Calculations on cubic AsTe (space group Fm-3m) with r²SCAN+rVV10 yield a compression modulus of 71 GPa.
Calculations on carbon at an interstitial site in D022 Ni3Ta with DFT (r2SCAN) yield a C binding energy (one added atom) of -1.15 eV, an excess volume of the cell with one added C atom over the pristine cell of 9.0 Å³ and a net cell magnetic moment change ΔM for one added C atom of 0.00 Bohr magnetons.
With r²SCAN+rVV10, we obtain for orthorhombic GeNb2Mo2S8 (space group Imm2) a shear modulus of elasticity of 48 GPa and a Young's modulus E of 121 GPa.
With DFT (r2SCAN), we obtain for tetragonal Fe2Ba2OSe2F2 (space group I4/mmm) a shear modulus of elasticity of 36 GPa and a Young's modulus E of 92 GPa.
With r²SCAN+U, we obtain for orthorhombic VTaO5 (space group Pnma) an atomic volume of 16.4 Å³ per atom. Measurements on it find a volume of 16.19 Å³/atom (diffraction).
Calculations on the (112) surface of monoclinic W3TeSe5 (space group Cm) with r²SCAN+rVV10 yield a surface formation energy of 1.03 J m⁻².
Calculations on tetragonal AlTaIr2 (space group I4/mmm) with DFT (LDA) yield a calculated density of 16.91 g/cm3, a formation energy with respect to competing phases of 89 meV atom⁻¹ and a N(EF) of 0.23 per eV per atom.
Calculations on the (001) surface of BaThSbS (space group P4/nmm) with DFT (LDA) yield a work function φ of 1.67 eV.
Calculations on orthorhombic BeZnSi2N4 (space group Pmc21) with hybrid DFT (HSE06) yield an E_f of -1.03 eV/atom.
Calculations on CoPd2 (space group I4/mmm) with DFT (r2SCAN) yield a magnetic moment per atom of 0.90 μ_B/atom.
Calculations on trigonal Mn2Y2Ca2O9 (space group P321) with hybrid DFT (HSE06) yield a calculated minimum direct band gap of 4.00 eV, a calculated density of 4.78 g/cm3 and a formation energy with respect to competing phases of 67 meV atom⁻¹.
With DFT (r2SCAN), we obtain for orthorhombic Hf2MgN3 (space group Immm) a calculated density of 10.44 g/cm3, a formation energy with respect to competing phases of 18 meV atom⁻¹, an E_coh of 6.56 eV/atom and a N(EF) of 0.18 per eV per atom.
With hybrid DFT (HSE06), we obtain for a neutral oxygen-site vacancy in orthorhombic Ta2CdHgO7 (space group Imma) a ΔM_tot per vacancy of 0.00 Bohr magnetons.
Calculations on trigonal Bi2YI3 (space group P31m) with r²SCAN+rVV10 yield a calculated density of 4.89 g/cm3, a formation energy with respect to competing phases of 155 meV atom⁻¹ and an E_coh of 3.23 eV/atom.
With r²SCAN+rVV10, we obtain for rhombohedral Mg5SeS4 (space group R-3m) a compression modulus of 78 GPa.
Calculations on tetragonal GaBe2CuTe4 (space group I-42m) with r²SCAN+rVV10, harmonic yield a r2SCAN wavenumber of the lowest Γ-point optical phonon (negative when imaginary) of 77 cm⁻¹, a highest q = 0 phonon frequency from the analytic part of the r2SCAN dynamical matrix of 469 cm⁻¹, a lowest r2SCAN phonon frequency at zone-boundary points q = G/2 (negative if imaginary) of 51 cm⁻¹, a frequency of the most unstable phonon mode from r2SCAN (negative, or 0 if all modes are stable) of 0 cm⁻¹, a highest r2SCAN phonon frequency of 483 cm⁻¹ and an average phonon frequency (r2SCAN) of 203 cm⁻¹.
With DFT (r2SCAN), we obtain for the (0001) surface of rhombohedral Zr32O9N27 (space group R-3m) (slab: large) an E_ads(H) from r2SCAN of 0.86 eV.
With HSEsol, we obtain for monoclinic Mg3Se2S (space group Cc) a magnetic moment per atom of 0.00 μ_B/atom.
Calculations on orthorhombic BeZnO2 (space group Pmc21) with G0W0 with spin-orbit coupling yield a calculated band gap of 5.29 eV.
With DFT (r2SCAN), we obtain for the (210) surface of CsCl-type RuSc a surface formation energy of 2.19 J m⁻².
Calculations on triclinic BiMn3IO24Se7 (space group P1) with DFT (r2SCAN) yield a calculated density of 4.28 g/cm3, a formation energy with respect to competing phases of 51 meV atom⁻¹ and an E_coh of 3.80 eV/atom.
Calculations on orthorhombic W3Ta (space group Cmcm) with DFT (r2SCAN) yield an atomic volume of 16.3 Å³ per atom.
Calculations on tetragonal MoCrO4 (space group I41md) (u: Cr 3) with r²SCAN+U with 3 eV on Cr yield an O₂ evolution overvoltage of 0.84 V, a free energy change from *OH to *O of 2.07 eV and a Gibbs free energy of OH adsorption of 0.74 eV.
Calculations on triclinic AlCsAs2SeS4 (space group P1) with DFT (r2SCAN) yield a shear modulus of elasticity of 8 GPa and a Young's modulus E of 20 GPa.